First-principles data

Formula & Space group & System & Functional & Remark & Result & measured \\
\hline
PtZrSe4 & P-3m1, No. 164 & - & r2SCAN+rVV10 & doubtful: the gap is so narrow that the bands may be crossed or inverted & calculated smallest direct gap 0.910 eV & - \\
Ga5AlAs6 & P3m1 & - & DFT (LDA) & - & calculated smallest direct gap 0.502 eV & - \\
NiRu & R-3m, No. 166 & - & DFT (LDA) & - & density of states within about 0.2 eV of the Fermi level 1.336 states/eV per atom; mean Fermi velocity 3.676 10⁵ m/s & - \\
AlGaO3 & R32, No. 155 & - & DFT-PBE & - & formation energy -2.40 eV per atom & - \\
VMo3S8 & Pmm2, No. 25 & +0.5% biaxial strain in the (010) plane & GFN1-xTB (tight binding) & doubtful: it relaxed to a cell whose proportions differ from the given one's by over 8% & volume 17.3 Å³ per atom & - \\
SnGe & Imm2 & +2% biaxial strain in the (010) plane & GFN1-xTB (tight binding) & - & volume 29.0 Å³ per atom & - \\
fluorite-type CoSi2 & Fm-3m, No. 225 & - & vdW-DF2 & - & volume 13.8 Å³ per atom & volume = 12.87 Å³/atom (diffraction) \\
LiTaO3 & P4/mbm & - & MACE-MPA-0 (machine-learned potential) & - & volume 11.7 Å³ per atom & LiTaO3 (R3c): volume = 10.57 Å³/atom (293 K, diffraction) \\
MoN & P63mc & - & rVV10 & - & volume 12.2 Å³ per atom & - \\
Li2GeWO6 & R-3 & +3.6% biaxial strain in the (10-10) plane & GW (G₀W₀@PBEsol) & - & calculated band gap 3.63 eV & - \\
Y2Bi2AsCl & P3m1 & - & LDA+SOC & - & calculated band gap 0.00 eV & - \\
GaPt2Sb & Pmn21, No. 31 & - & RPBE & - & density of states within about 0.2 eV of the Fermi level 0.254 states/eV per atom & - \\
BiLiCs2Br6 & P4/mmm, No. 123 & - & DFT-PBEsol & - & hole mass (harmonic mean over directions) 1.541 m_e & - \\
MoTiZr2Se8 & P2/m, No. 10 & -4.5% uniaxial strain along [010] & SCAN & doubtful: the average over energy may be far from the value at the Fermi level itself, and can even change the other way & density of states within about 0.4 eV of the Fermi level 0.422 states/eV per atom & - \\
SnSiO4 & Cmmm, No. 65 & +6.75% shear strain between [100] and [010] & PET-OMat-S (machine-learned potential) & - & lowest optical phonon at the zone centre (negative if imaginary) 158.1 cm⁻¹ & - \\
Mn4Se3Te & Pmm2 & -3.6% uniaxial strain along [100] & DFT-r2SCAN & - & largest spin moment on one atom 4.270 μB & - \\
GaPbMn6C2 & P4/mmm, No. 123 & - & DFT-r2SCAN & - & density of states within about 0.2 eV of the Fermi level 0.583 states/eV per atom; spin polarisation near the Fermi level -18.60 %; largest spin moment on one atom 3.273 μB & - \\
Cu3Co2 & R-3m, No. 166 & -1.5% biaxial strain in the (0001) plane & DFT-PBEsol & - & magnetic moment 0.59 μB per atom & - \\
KCsNO8Br & I-4m2, No. 119 & - & SevenNet-0 (machine-learned potential) & without LO-TO splitting & highest zone-center phonon 905 cm⁻¹ & - \\
columbite TiO2 & - & - & DFT-PBEsol & without LO-TO splitting & highest zone-center phonon 804 cm⁻¹ & TiO2 (rutile, P42/mnm): highest zone-centre phonon = 826 cm⁻¹ (single crystal, B2g mode) \\
Ni2PCl & P-4m2, No. 115 & +2% biaxial strain in the (001) plane & DFT-r2SCAN & - & calculated band gap 0.00 eV & - \\
Zn2N & R-3m & - & DFT (LDA) & - & density of states within about 0.2 eV of the Fermi level 0.249 states/eV per atom; mean Fermi velocity 7.432 10⁵ m/s; elastic constant C11 218.2 GPa; elastic constant C12 88.09 GPa; elastic constant C13 112.6 GPa; elastic constant C33 202.8 GPa & - \\
Hg2O & Pn-3m & - & DFT-PBE & - & volume 24.6 Å³ per atom & - \\
PbHfBa2O6 & P4/mmm, No. 123 & - & SCAN & doubtful & hole mass (harmonic mean over directions) 0.825 m_e & - \\
wurtzite GaN & P63mc & +1.5% shear strain between [1-100] and [0001] & GFN1-xTB (tight binding) & - & lowest optical phonon at the zone centre (negative if imaginary) 97.03 cm⁻¹ & - \\
ZrHfO4 & R-3m, No. 166 & - & MACE-MPA-0 (machine-learned potential) & without LO-TO splitting & highest zone-center phonon 574 cm⁻¹ & - \\
Hg4SrS5 & R-3m, No. 166 & - & DFT (LDA) & - & density of states within about 0.2 eV of the Fermi level 0.328 states/eV per atom & - \\
zinc-blende ZnSe & - & +3.6% biaxial strain in the (001) plane & DFT-PBEsol & - & volume 23.0 Å³ per atom & unstrained ZnSe (F-43m): volume = 22.55 Å³/atom (diffraction) \\
Sn2CuAg5 & Pm, No. 6 & -0.5% uniaxial strain along [001] & MACE-MPA-0 (machine-learned potential) & - & volume 18.6 Å³ per atom & - \\
double perovskite InCs2SbBr6 & - & -2% biaxial strain in the (111) plane & DFT-PBEsol & - & lattice constant a 11.48 Å; density 4.320 g/cm³; mean distance to the nearest neighbour 3.044 Å; shortest distance from In to its first shell of neighbours 2.948 Å; longest distance from In to its first shell of neighbours 2.948 Å; strain normal to the (111) plane 3.228 % & - \\
WCo3PtNi3 & P-4m2 & - & DFT-r2SCAN & doubtful: it includes the strain energy of another functional's geometry & formation energy 0.03 eV per atom & - \\
ScNaInHg & P4/nmm & - & DFT-PBEsol & - & volume 22.0 Å³ per atom & - \\